1. zinc-blende cadmium selenide(110) (No. 216), 4.3 Å thick film: PBE0@PBE electron affinity 3.27 eV; vs observed: CdSe (P63mc): electron affinity 4.87 eV (photoemission ionisation energy minus band gap)
2. Cu4NaSeS3 (No. 156): PET-OMat-S (machine-learned potential) volume 17.7 Å³ per atom
3. Cu2CsCl2I(100) (No. 11), 7.1 Å thick film: r²SCAN ionization energy 4.43 eV
4. Ca2BN2F(001) (No. 62), 9.9 Å thick film: HISS electron affinity 1.40 eV
5. Rh5Ge7 (No. 107): optB88-vdW density of states within about 0.4 eV of the Fermi level 0.417 states/eV per atom
6. InSc3O (No. 166), S substituting for O, 1/7 substitution: LDA (remark: doubtful: it includes the strain energy of another functional's geometry) substitution energy 3.57 eV
7. ZrAg2Sr2S5 (No. 12): r²SCAN volume 22.5 Å³ per atom
8. TiTa2W2Mo4 (C2/m): vdW-DF3-opt2 density of states within about 0.2 eV of the Fermi level 0.550 states/eV per atom
9. FeSn2 (Fmmm): r²SCAN+rVV10 density of states within about 0.4 eV of the Fermi level 0.402 states/eV per atom, largest spin moment on one atom 2.516 μB; vs observed: FeSn2 (C16 (CuAl2 type), I4/mcm): ordered moment 1.64 μB (for Fe, 5 K)
10. NiCu3Al2 (P3m1), Si substituting for Al (site 3 of 4), 6.25% Si: r²SCAN+rVV10 (remark: doubtful: the cells may be in different spin or electronic states, so their differences needn't come from the stated change) density of states within about 0.4 eV of the Fermi level 0.455 states/eV per atom, net spin moment of the cell 1.907 μB
11. AuPtLaSi2, film with its surfaces parallel to the (100) planes, thickness: approx. 11 Å, indexing: ordered cell, substitution: Cu for outermost Au: HISS+SOC calculated band gap 0.00 eV
12. BiRuSc2 (No. 123): MACE-MPA-0 (machine-learned potential) (remark: without LO-TO splitting) highest zone-center phonon 233 cm⁻¹